HISS predicts that GaRu3NbTi (space group Amm2, #38) has a volume per atom of 14.3 Å^3/atom. r2SCAN predicts that ScMg3 (space group P63/mmc, #194) has an ab-plane electron-phonon resistivity at room temperature of 19.77 μΩ·cm, a 300 K lattice-scattering resistivity along c of 20.91 μΩ·cm, an e-ph coupling constant of 0.307 and a 300 K electron mean free path of 6.706 nm. HSE06 predicts that Ba2SeH2 (space group I4/mmm, #139) (biaxial ε∥ = +1%, (100) plane) has a unit cell dimension c of 13.98 angstrom, a mass density of 4.792 g/cm³, an average distance from each atom to its closest neighbor of 2.817 angstrom, a minimum first-shell coordination distance d_min of Ba of 2.643 angstrom, a distance from barium to the furthest atom in its first coordination sphere of 2.654 angstrom and a strain perpendicular to the (100) plane of -0.365 %. PET-MAD-S 1.6 (machine-learned potential) predicts that Ba8Sb3P (space group Amm2, #38) has a ΔEf of -1.08 eV atom⁻¹. PBEsol predicts that cesium lithium tungstate (space group I-4, #82) has a ΔEf of -2.28 eV atom⁻¹. r²SCAN+D3(BJ) predicts that AlNbO4 (space group I-4m2) (started as I-4m2) has a ΔEf of -3.01 eV atom⁻¹. HSE06 predicts that RbCsH2 (space group R3m, #160) has a volume per atom of 29.7 Å^3/atom. As measured, unstrained InN (zincblende, F-43m) has a band gap of 0.61 eV (direct). HSE12s gives indium nitride (space group F-43m, #216) (-4.5% (110) biaxial strain, out-of-plane dimension fixed) a calculated band gap of 0.94 eV. PBEsol+SOC gives InAu2CaS4 (space group I-42m, #121) a mean density of states in a window of roughly ±0.2 eV centred on EF of 0.156 states/eV per atom. r2SCAN gives MoVN (space group Imma, #74) a volume per atom of 11.2 Å^3/atom. SG4 predicts that Cu2CdGeS2Se2 (space group Fmm2) has a volume per atom of 20.9 Å^3/atom. HSE06 predicts that Rb5CuSbAs (space group R3m) (on the lattice of Cs5CuSbAs) has an average distance from each atom to its closest neighbor of 3.270 angstrom and a first-shell ⟨d⟩ at the Rb site of 4.233 angstrom. r2SCAN predicts that PtS (space group R3m) has a mean density of states in a window of roughly ±0.2 eV centred on EF of 0.365 states/eV per atom. HSE06 predicts that GaAuAg2F6 (space group C2/m, #12) has a volume per atom of 15.0 Å^3/atom. MS2 gives AuIn (space group P63/mmc) a mean density of states in a window of roughly ±0.2 eV centred on EF of 0.415 states/eV per atom and a mean magnitude of the group velocity on the Fermi surface of 10.28 10⁵ m/s. PET-MAD-S 1.6 (machine-learned potential) gives SnPt2AgSr (space group I-4m2, #119) a wavenumber of the lowest-lying optical phonon at the Brillouin zone centre (negative if imaginary) of 64.29 1/cm. PET-OMat-S (machine-learned potential) predicts that Hf2Ta2CN2 (space group Imm2) has a G_VRH of 145.6 GPa, a Hill Young's modulus EH of 364.0 GPa, a Poisson's ratio (Voigt–Reuss–Hill average) of 0.250, a longitudinal wave speed cL in a polycrystal of 5.576 km s⁻¹, a transverse sound velocity vt of the polycrystalline aggregate of 3.219 km s⁻¹ and a Debye temperature (elastic) of 454.7 K. Measurements on unstrained LiZnPO4 (Cc) find a volume of 11.97 Å³/atom (diffraction). MACE-MPA-0 (machine-learned potential) gives lithium zinc phosphate (space group I-4, #82) (+1% strain applied along the [100] axis) a volume per atom of 12.5 Å^3/atom. MS1 predicts that GaCuC4N4 (space group P-43m, #215) has a volume per atom of 19.8 Å^3/atom. PBEsol predicts that Cd2BaC3N6 (space group C2/m, #12) has a directional harmonic mean hole mass ⟨1/mh*⟩⁻¹ of 0.919 m_e, a G_VRH of 20.00 GPa, a Hill Young's modulus EH of 55.25 GPa, a max. Γ phonon freq. (computed cell) of 2040 1/cm, a CdCN2–BaCN2 mixing energy (R-3m endmembers as reference) of 8.810 meV per atom and a Poisson's ratio (Voigt–Reuss–Hill average) of 0.381. HSE06 predicts that Ca4SeTe3 (space group Cmmm, #65) has a calculated band gap of 2.33 eV. HSE06 gives Cd3ZnS2Se2 (space group R3m) a calculated direct band gap of 1.744 eV. MS-PBEl gives Pd2Ag2Al (space group I4/mmm) a ΔEf of -0.52 eV atom⁻¹. HSE06 gives ScBiO3 (space group Cc) (+1.5% biaxial strain in the (001) plane) a calculated band gap of 4.04 eV. MACE-MPA-0 (machine-learned potential) predicts that Tl4As3Bi (space group P-43m, #215) has a wavenumber of the lowest-lying optical phonon at the Brillouin zone centre (negative if imaginary) of 12.31 1/cm. HISS predicts that VTiHfN3 (space group P3m1, #156) has a C44 of 167.7 GPa, a Poisson's ratio (Voigt–Reuss–Hill average) of 0.393, a longitudinal wave speed cL in a polycrystal of 6.279 km s⁻¹, a transverse sound velocity vt of the polycrystalline aggregate of 2.637 km s⁻¹ and a Debye temperature (elastic) of 411.2 K. PBEsol predicts that Ta2P3 (space group P-6m2, #187) (with the lattice vectors of Mo2P3) has a mean density of states in a window of roughly ±0.2 eV centred on EF of 0.524 states/eV per atom. In the lab, Ni3Mn (Pm-3m) shows a volume of 11.60 Å³/atom (diffraction). PBEsol predicts that Cu3Au-type Ni3Mn has a volume per atom of 10.8 Å^3/atom. r²SCAN+SOC gives InB2AsSb2 (space group P3m1, #156) a volume per atom of 21.6 Å^3/atom. HSE06+D3(BJ) gives NbS2F2 (space group P-1, #2) a wavenumber of the lowest-lying optical phonon at the Brillouin zone centre (negative if imaginary) of 122.7 1/cm. r2SCAN gives Ca2RbCsAsSb (space group P4mm, #99) a ΔEf of -1.03 eV atom⁻¹. r2SCAN gives MgTiIrZn (space group F-43m) a unit-cell parameter a of 6.227 angstrom, a mass density of 9.070 g/cm³ and an average distance from each atom to its closest neighbor of 2.697 angstrom.